We ran DFT-PBEsol on YScAlInN4 (Cm, #8) (1/1 SL) (remark: doubtful: it includes the strain energy of another functional's geometry) and found that its ΔE_f is -1.34 eV per atom.

When Hf4CN3 (C2/m, #12) is calculated with DFT-r2SCAN, the ΔE_f is -1.84 eV per atom.

When ordered KSn0.5Ge0.5Sb (P3m1, #156) (1/1 SL) is calculated with TPSS, the ΔE_f is -0.31 eV per atom.

When Ga4AsPSb2 (P-4m2) (1 + 1 superlattice) is calculated with PET-OMat-S+D3(BJ) (machine-learned potential), the ΔE_f is -0.17 eV per atom.

We ran DFT-r2SCAN on NiAgCu2 (P4/mmm) (remark: doubtful: it includes the strain energy of another functional's geometry) and found that its ΔE_f is 0.17 eV per atom.

When ordered Mg0.25Cd0.25Zn0.5O (P3m1, #156) (3/3 SL) is calculated with SevenNet-0 (machine-learned potential), the ΔE_f is -1.63 eV per atom.

We ran DFT-PBEsol on ordered Hg0.5Zn0.5Te0.25S0.25Se0.5 (P3m1, #156) (3/3 SL) and found that its ΔE_f is -0.35 eV per atom.

We ran optB88-vdW on InAlSbAs (R3m) (remark: doubtful: it includes the strain energy of another functional's geometry) and found that its ΔE_f is -0.27 eV per atom.

We ran SevenNet-l3i5+D3(BJ) (machine-learned potential) on TiSnSe2S2 (P3m1, #156) (2/2 SL) and found that its ΔE_f is -0.82 eV per atom.

We ran PW91 on NbNi3 (Pmmn) and found that its ΔE_f is -0.33 eV per atom. Experimentally, it has a formation enthalpy of -130 kJ/mol, or -0.33 eV per atom (give or take 0.049, by calorimetry).

We ran DFT-r2SCAN on Pd4BiAs2PBr4 (P1, #1) (1/1 SL) (remark: doubtful: it includes the strain energy of another functional's geometry) and found that its ΔE_f is -0.26 eV per atom.

When ordered ReMoSSe2.5Te0.5 (P3m1, #156) (2/2 SL) is calculated with MS2 (remark: doubtful: it includes the strain energy of another functional's geometry), the ΔE_f is -0.35 eV per atom.